DFT results

[r²SCAN+D3(BJ)] C [Fd-3m]: volume = 5.6 Å³/atom; vs experimental value: volume 5.67 Å³/atom (323 K, diffraction)
[DFT-PBE] indite (FeIn2S4): volume = 22.1 Å³/atom
[PET-OMAD-S (machine-learned potential)] ordered Sn0.875Ge0.125 [P-43m], (110) biaxial strain, ε = -0.75%: volume = 32.9 Å³/atom
[PET-OMat-S (machine-learned potential)] MnCo [Amm2]: volume = 10.4 Å³/atom
[DFT (r2SCAN)] YbSi [Cmcm]: volume = 22.9 Å³/atom
[rigid-ion Morse (force field)] ordered Sn0.5Si0.5O2 [Cmmm], (001) biaxial strain, ε = +0.75%: volume = 10.2 Å³/atom
[DFT-PBEsol] Ba3ZrTi2O9 [P4mm]: volume = 13.3 Å³/atom
[DFT-PBEsol] In2GaAlS5O [Cm], under uniaxial strain of -1.2% in the [010] direction: volume = 18.8 Å³/atom
[PET-MAD-S 1.6 (machine-learned potential)] Si8CGe7 [Amm2]: volume = 19.6 Å³/atom
[optB86b-vdW] ZrSSe [P3m1]: volume = 24.1 Å³/atom
[DFT-PBEsol] AlB3As4 [P-43m]: volume = 15.8 Å³/atom
[rigid-ion Morse (force field)] wadsleyite (Mg2SiO4) [Imma], under uniaxial strain of +1% in the [001] direction: volume = 9.9 Å³/atom; vs experimental value: unstrained Mg2SiO4 (Imma): volume 9.61 Å³/atom (diffraction)
[LAK] Ta4NbN5 [Amm2]: volume = 11.1 Å³/atom
[CHGNet 0.3.0 (machine-learned potential)] SrRuO3 [I4/mcm]: volume = 12.5 Å³/atom; vs experimental value: SrRuO3 (Pnma): volume 12.08 Å³/atom (diffraction)
[DFT-PBE] MgZn2O3 [P63mc]: volume = 12.3 Å³/atom
[DFT (LDA)] AgF [Pm-3m], (001) biaxial strain, ε = -2%: volume = 12.2 Å³/atom; vs experimental value: unstrained AgF (Fm-3m): volume 14.89 Å³/atom (diffraction)
[DFT-PBEsol] AuAg3 [Pmmn], under uniaxial strain of +1.2% in the [010] direction: volume = 16.8 Å³/atom
[DFT-PBE] SrPbCrNbO6 [F-43m]: volume = 12.6 Å³/atom
[DFT-PBEsol] Ta2RuN3 [P3]: volume = 11.1 Å³/atom
[DFT (r2SCAN)] B2 RuTi [Pm-3m]: volume = 14.5 Å³/atom; vs experimental value: volume 14.42 Å³/atom (diffraction)
[DFT-PBEsol] B6P [R-3m], (10-10) biaxial strain, ε = -1%: volume = 8.5 Å³/atom
[DFT-PBEsol] ordered Ta0.4Nb0.6N [R-3m], 10 GPa: volume = 10.2 Å³/atom
[DFT (r2SCAN)] V2MoS6 [P42/mnm]: volume = 17.8 Å³/atom
[PET-MAD-S 1.6 (machine-learned potential)] wurtzite LiF [P63mc]: volume = 9.9 Å³/atom; vs experimental value: LiF (Fm-3m): volume 8.17 Å³/atom (diffraction)
[PET-OMat-S (machine-learned potential)] Na2HPO4 [P21]: volume = 11.9 Å³/atom
[PBE+D3] β-Si3N4 [P63/m]: volume = 10.6 Å³/atom; vs experimental value: volume 10.39 Å³/atom (200 K, diffraction)
[PET-OMat-S (machine-learned potential)] Al4Ga3BN8 [Pm]: volume = 10.5 Å³/atom
[CHGNet 0.3.0 (machine-learned potential)] MnRhCoSn [F-43m], 15 GPa: volume = 13.6 Å³/atom
[PBE+U] Ba3LaCr2O8 [Amm2]: volume = 14.8 Å³/atom
[DFT-PBE] Zn2CdGa2GeO8 [Cm]: volume = 11.7 Å³/atom
[DFT-PBEsol] MgZnSe2 [R-3m], +1% uniaxial strain along [0001]: volume = 19.8 Å³/atom
[PBE+D3(BJ)] HfSnP2I2 [Pm], (100) biaxial strain, ε = -1%: volume = 27.3 Å³/atom